Compound, Symmetry, Functional, Result, experiment
KAuSe2, P4/mbm, r2SCAN, ρ 5.86 g/cm3; cohesive energy (E_coh) 3.04 eV/atom, -
FeNbP, Pnma, PBE, net magnetic moment μ 0.0 μB per atom, -
LuMg2O6Ru, R3, r2SCAN, ρ 6.31 g/cm3; decomposition energy ΔE_d (compound minus competing phases) 29 meV/atom; cohesive energy (E_coh) 5.63 eV/atom, -
Ba2BiFeO6, Fm-3m, r2SCAN+U, atomic volume 14 A^3/atom, -
Sc4Be3Ge4, Pmm2, r2SCAN, net magnetic moment μ 0.0 μB per atom, -
P3Rb2, Fmmm, LAK, atomic volume 32 A^3/atom, volume = 31.77 Å³/atom (diffraction)
Tm2NiGe6, Amm2, PBE, formation energy per atom -0.5 eV/atom, -
Y2Au2In, P4/mbm, PBE, ρ 9.57 g/cm3; decomposition energy ΔE_d (compound minus competing phases) -13 meV/atom; cohesive energy (E_coh) 4.19 eV/atom; density of states at the Fermi level 0.69 per eV per atom, -
Co3Pt, Pm-3m, r2SCAN, decomposition energy ΔE_d (compound minus competing phases) 33 meV/atom; density of states at the Fermi level 0.61 per eV per atom, -
HoTl3, Pm-3m, PBE, ρ 11.92 g/cm3; decomposition energy ΔE_d (compound minus competing phases) -15 meV/atom; density of states at the Fermi level 0.51 per eV per atom, -
AsGeInSe, P-3m1, HSE06, computed direct gap E_g^dir 0.86 eV, -
Ca6Mn2N6Ni, R-3, r2SCAN+rVV10, net magnetic moment μ 0.0 μB per atom, -
CI3Pa, C2/m, r2SCAN+rVV10, atomic volume 33 A^3/atom, -
Mn6Na5P2Sb4, I4/mmm, PBE, "largest site-resolved magnetic moment 3.47 Bohr magnetons; J_s 0.00 T; Fermi-level spin polarization magnitude 0.0 %; lowest energy among non-FM spin configurations, referenced to FM -273 meV per magnetic atom", -
Cr2F6Rb, P2/m, r2SCAN+U, formation energy per atom -2.9 eV/atom, -
K2O5Si2, R3, r2SCAN, ρ 2.68 g/cm3; cohesive energy (E_coh) 5.52 eV/atom, K2O5Si2 (orthorhombic): density = 2.46 g/cm³
Ca2RuO4, Pbca, r2SCAN, maximum altermagnetic spin splitting 0.01 eV; mean altermagnetic band splitting 0.001 eV; energy gain of the most stable altermagnetic configuration over the lowest non-altermagnetic one 0.5 meV per magnetic atom, -
EuIr4NaP4, P4/mmm, r2SCAN, net magnetic moment μ 0.7 μB per atom, -
Cs2O3Zr, Cmcm, HSEsol, atomic volume 21 A^3/atom, -
ordered Cs0.5Na0.5Cl, R-3m, PBE, atomic volume 33 A^3/atom, -
C15 Al2Y, -, "r2SCAN, harmonic", "min ω_opt(Γ) (r2SCAN, < 0 if imaginary) 163 cm⁻¹; highest Γ-point phonon frequency without LO-TO splitting (r2SCAN) 391 cm⁻¹; lowest r2SCAN vibrational frequency among modes that double the unit cell (negative for an imaginary mode) 114 cm⁻¹; max. imag. phonon freq. (r2SCAN, listed as negative, 0 if none) 0 cm⁻¹; ω_max (r2SCAN) 391 cm⁻¹; mean vibrational frequency from the r²SCAN functional 209 cm⁻¹", -
CuGeS7Y3, P63, r2SCANh, computed E_g 2.8 eV, "band gap = 2.12 eV (hexagonal, approximate)"
BeMn2O7Si2, P21, r2SCAN+U+rVV10, "largest site-resolved magnetic moment 4.28 Bohr magnetons; J_s 0.00 T; lowest energy among non-FM spin configurations, referenced to FM -2.7 meV per magnetic atom", -
AgAsYb, P-62m, r2SCAN, formation energy per atom -0.9 eV/atom, -
CuAl2-type FeGe2, -, r2SCAN, atomic volume 14 A^3/atom, -
Ba2MgI6, P-3, vdW-DF-cx, atomic volume 37 A^3/atom, -
Eu2HgSe4Sr, Cmmm, r2SCAN+rVV10, ρ 6.71 g/cm3; decomposition energy ΔE_d (compound minus competing phases) 88 meV/atom; cohesive energy (E_coh) 4.03 eV/atom; density of states at the Fermi level 0.82 per eV per atom, -
Mn2VSn, Fm-3m, r2SCAN, atomic volume 16 A^3/atom, -
TiFeBe4, F-43m, r2SCAN, ρ 4.13 g/cm3; decomposition energy ΔE_d (compound minus competing phases) -57 meV/atom; cohesive energy (E_coh) 4.39 eV/atom; density of states at the Fermi level 0.05 per eV per atom, -
AuCuIn2Se4, P-42m, r2SCAN+rVV10, shear modulus 12 GPa; tensile modulus 33 GPa, -
FLuO, R-3m, r2SCAN, atomic volume 12 A^3/atom, -
LuOI, P4/nmm, optB86b-vdW, ρ 7.76 g/cm3; decomposition energy ΔE_d (compound minus competing phases) -87 meV/atom, -